Simulation summary

HSE06+D3 gives ScSCl [Pmmn] a lattice constant a of 3.680 Å, a lattice parameter b of 5.087 Å, a c lattice constant of 7.600 Å, a density of 2.625 g cm⁻³, a mean nearest-neighbour distance of 2.520 Å and an average distance between S and its 4 nearest neighbours of 2.567 Å. HISS gives orthorhombic ordered Sn2.5Ge0.5C2 [#44] an average volume per atom of 17.5 Å^3/atom. PET-MAD-S 1.6+D3(BJ) (machine-learned potential) predicts that monoclinic MgAl2Se2S2 [#3] has a VRH shear modulus G of 25.47 GPa, a Hill-averaged Young's modulus of 65.34 GPa, a highest Gamma-point phonon wavenumber of the calculated cell of 469.0 cm^-1, a ΔE_mix vs. P-42m MgAl2Se4 and P-42m MgAl2S4 of 3.149 meV/atom, a Voigt-Reuss-Hill Poisson ratio ν_VRH of 0.283 and a polycrystalline longitudinal sound velocity of 5.218 km/s. HSE06 gives zircon-type LuVO4 [I41/amd] (+2% uniaxial strain along [110]) a theoretical Eg^dir of 4.483 eV. As measured, unstrained LuVO4 (I41/amd) has a band gap of 3.87 eV (luminescence excitation spectra).